First-principles data

TiCo2Ta [P4/mmm] | DFT-PBEsol | volume per atom: 13.3 Å³ per atom
rhombohedral LuNiFeO4 [R3m], (0001) plane strained biaxially by -1% | PET-OMat-S (machine-learned potential) | volume per atom: 12.2 Å³ per atom
orthorhombic GdScO3, uniaxial strain ε = +1.6% along [010] | DFT-PBEsol | volume per atom: 12.4 Å³ per atom [observed: unstrained GdScO3 (Pnma): volume = 12.47 Å³/atom (diffraction)]
trigonal CdHgSSe [P3m1] | DFT-PBE | volume per atom: 28.4 Å³ per atom
AgIn2 [I4/mmm] | DFT-PBE | volume per atom: 23.2 Å³ per atom [observed: AgIn2 (I4/mcm): volume = 22.17 Å³/atom (diffraction)]
L10 FePt [P4/mmm] | DFT-PBE | volume per atom: 14.0 Å³ per atom [observed: volume = 13.70 Å³/atom (diffraction)]
trigonal Cd3SSeTe [P3m1], (11-20) plane strained biaxially by -3% | PET-OMAD-S (machine-learned potential) | volume per atom: 28.0 Å³ per atom
BaCu [P63/mmc] | PET-MAD-S 1.6 (machine-learned potential) | volume per atom: 34.8 Å³ per atom
stannite-type Ag2ZnSnS4 | DFT-PBE | volume per atom: 23.6 Å³ per atom
orthorhombic Si5C7 [Amm2], at 2 GPa | DFT (LDA) | volume per atom: 11.9 Å³ per atom
trigonal Cd2AsCl [P3m1], at 6 GPa | r²SCAN+D3(BJ) | volume per atom: 24.1 Å³ per atom
tetragonal AgCuIn [I4mm], uniaxial strain ε = -0.5% along [001] | DFT-PBEsol | volume per atom: 16.5 Å³ per atom
rhombohedral TaNbCN [R3m], (10-10) plane strained biaxially by -2% | PET-OMat-S (machine-learned potential) | volume per atom: 11.0 Å³ per atom
InVSe4 [Pmn21], -1.6% biaxial strain in the (001) plane | PBE+D3(BJ) | volume per atom: 21.6 Å³ per atom
cubic SiO2 [Fd-3m] | PBE+D2 | volume per atom: 17.3 Å³ per atom [observed: volume = 15.04 Å³/atom (diffraction)]
CuAu-ordered Ga0.5Al0.5N [P-4m2], uniaxial strain ε = -1% along [001] | DFT-r2SCAN | volume per atom: 10.9 Å³ per atom
rhombohedral AlBNP [R3m] | SevenNet-l3i5+D3(BJ) (machine-learned potential) | volume per atom: 11.1 Å³ per atom
rhombohedral La3AlO6 [R32] | DFT-PBEsol | volume per atom: 15.0 Å³ per atom
orthorhombic Cs2LiVS4 [Fddd], uniaxial strain ε = +1.2% along [010] | MACE-MPA-0 (machine-learned potential) | volume per atom: 33.2 Å³ per atom [observed: unstrained Cs2LiVS4 (Fddd): volume = 29.98 Å³/atom (diffraction)]
cubic MoRe [Pm-3m], at 16 GPa | PET-OMat-S (machine-learned potential) | volume per atom: 14.7 Å³ per atom
TiTaGe2Si2 [C2] | DFT-r2SCAN | volume per atom: 15.1 Å³ per atom
W7Mo [P-4m2], -3% uniaxial strain along [110] | PET-OMat-S (machine-learned potential) | volume per atom: 16.2 Å³ per atom
PbGe4Se3Te2 [R3m], -1.2% biaxial strain in the (0001) plane | DFT-PBEsol | volume per atom: 24.5 Å³ per atom
monoclinic ordered MoSe0.75Te1.25 [Pm], (001) plane strained biaxially by -2% | rev-vdW-DF2 | volume per atom: 22.8 Å³ per atom